DFT results

Sc4NO3 (Pm-3m)
functional: r2SCAN meta-GGA
formation energy: -2.96 eV/atom

Ga₄NiRu₃ (R-3m, #166)
functional: RPA@r2SCAN
formation energy: -0.38 eV/atom

BaCaIr3Rh (R-3m)
functional: GGA-PBEsol
formation energy: -0.20 eV/atom

C₇F₅N (Pc, #7)
functional: DFT-LDA
remark: doubtful: it includes the strain energy of another functional's geometry
formation energy: -0.51 eV/atom

langasite-type Sr₃Al₃Si₂NbO₁₄
functional: GGA-PBEsol
formation energy: -3.11 eV/atom

Al₂Ru₃Si (Cmmm, #65)
functional: r2SCAN+rVV10
remark: doubtful: it includes the strain energy of another functional's geometry
formation energy: -0.76 eV/atom

W₂P₃ (C2/m, #12)
functional: RPA@r2SCAN
formation energy: -0.37 eV/atom

lithium tetracyanoborate (P-43m, #215)
functional: PET-OMAD-S+D3(BJ) (machine-learned potential)
formation energy: 0.04 eV/atom

AgNaCs₂F₆ (Fm-3m, #225)
functional: optB88-vdW
formation energy: -2.33 eV/atom

TiHf₄C₅ (R-3m, #166)
functional: GGA-PBEsol
formation energy: -0.96 eV/atom

AlIn₂MgCa (I-4m2, #119)
functional: HSE06 hybrid DFT
remark: doubtful: it includes the strain energy of another functional's geometry
formation energy: -0.27 eV/atom

cubic spinel cobalt ferrite
functional: GGA-PBEsol
remark: doubtful
formation energy: -1.18 eV/atom
observed: formation enthalpy = -1088.7 kJ/mol (cubic, 298 K)

Sn₄Ag₂Cu (C2/m, #12)
functional: optB88-vdW
remark: doubtful: it includes the strain energy of another functional's geometry
formation energy: 0.03 eV/atom

Mg₃HgSTe₃ (R3m, #160)
functional: HSE06 hybrid DFT
formation energy: -0.91 eV/atom

copper zinc tin sulfide (Aem2, #39)
functional: GGA-PBEsol
formation energy: -0.41 eV/atom
observed: Cu2ZnSnS4 (I-4): formation enthalpy = -468 kJ/mol (at 298 K, by reaction calorimetry from simple sulphides)

CuNi₂Co₃ (P4mm, #99)
functional: BEEF-vdW
formation energy: 0.06 eV/atom

In₃Mn₂Y₃ (P-62m, #189)
functional: GGA-PBEsol
formation energy: -0.17 eV/atom

strontium trisulfide (P-42₁m, #113)
functional: HSE06 hybrid DFT
formation energy: -1.09 eV/atom

C₆H₂₈N₆S₆Ge₂ (P-1, #2)
functional: mBEEF
remark: doubtful: it includes the strain energy of another functional's geometry
formation energy: -0.27 eV/atom

Sr₆CSeCl₆ (P4/mmm, #123)
functional: WC
formation energy: -1.99 eV/atom

RuCaSrH₆ (F-43m, #216)
functional: RPA@r2SCAN
formation energy: -0.62 eV/atom

Al₃CuAg₂ (P4/mmm, #123)
functional: SevenNet-l3i5 (machine-learned potential)
remark: doubtful: it relaxed to a cell whose proportions differ from the given one's by over 8%
formation energy: -0.10 eV/atom

Zr₃HfS₃Se₅ (Cm, #8)
functional: r2SCAN+D3(BJ)
formation energy: -1.68 eV/atom

CuCoWNb (Pmm2, #25)
functional: WC
remark: doubtful: it includes the strain energy of another functional's geometry
formation energy: 0.10 eV/atom